GeBiSbS4, two-dimensional (2D) nanosheet by DFT-LDA (remark: doubtful) → ionization potential (IP) 6.11 eV
hexagonal InGaO3, (0001) plane strained biaxially by +2% by HSE06@PBE → calculated E_gap 2.93 eV; vs expt.: unstrained InGaO3 (β-Ga2O3 type, C2/m): band gap = 3.3 eV (approximate)
ordered Mg0.5Hg0.5Se [P3m1], -0.75% [1-100] uniaxial strain by DFT (PBEsol) (remark: without LO-TO splitting) → highest phonon wavenumber at q = 0 (without LO–TO splitting) 271 cm^-1
Mn3Ni3SbP2 [P-6] by SevenNet-l3i5 (machine-learned potential) → bulk elastic modulus 150 GPa
chalcopyrite AgGaTe2 by DFT (PBEsol) → elastic stiffness coefficient c33 61.98 GPa, elastic stiffness coefficient c44 24.37 GPa, Poisson's ratio (Hill) 0.336, longitudinal wave speed c_L in a polycrystal 3.489 km s⁻¹, transverse sound velocity v_t of the polycrystalline aggregate 1.734 km s⁻¹, elastic Debye temperature θ_D 186.8 K; vs expt.: longitudinal speed of sound = 2.99 km/s, Debye temperature = 212 K (chalcopyrite)
Ba2N [R-3m], at 1 gigapascals by PET-OMAD-S (machine-learned potential) → atomic volume 31.4 A^3/atom; vs expt.: Ba2N (R-3m) at ambient pressure: volume = 35.03 Å³/atom (293 K, diffraction)
MnCoSeTe [P3m1] by DFT (PBEsol) → net spin moment 0.77 μ_B/atom
YSc2GaN4 [I4/mmm] by r2SCAN+D3(BJ) → conduction-band effective mass 0.34 m0
BaAl2HfO6 [P4/mmm], at 6 gigapascals by PET-OMAD-S (machine-learned potential) → atomic volume 10.1 A^3/atom
BaPbZr2O6 [Amm2] by DFT-LDA (remark: doubtful) → m_h* (harmonic average over directions) 1.614 m0
CdInGaS4 [P222] by DFT (PBEsol) (remark: doubtful) → m_h* (harmonic average over directions) 0.424 m0
TaZrN2 [P-6] by DFT (PBEsol) → calculated E_gap 0.00 eV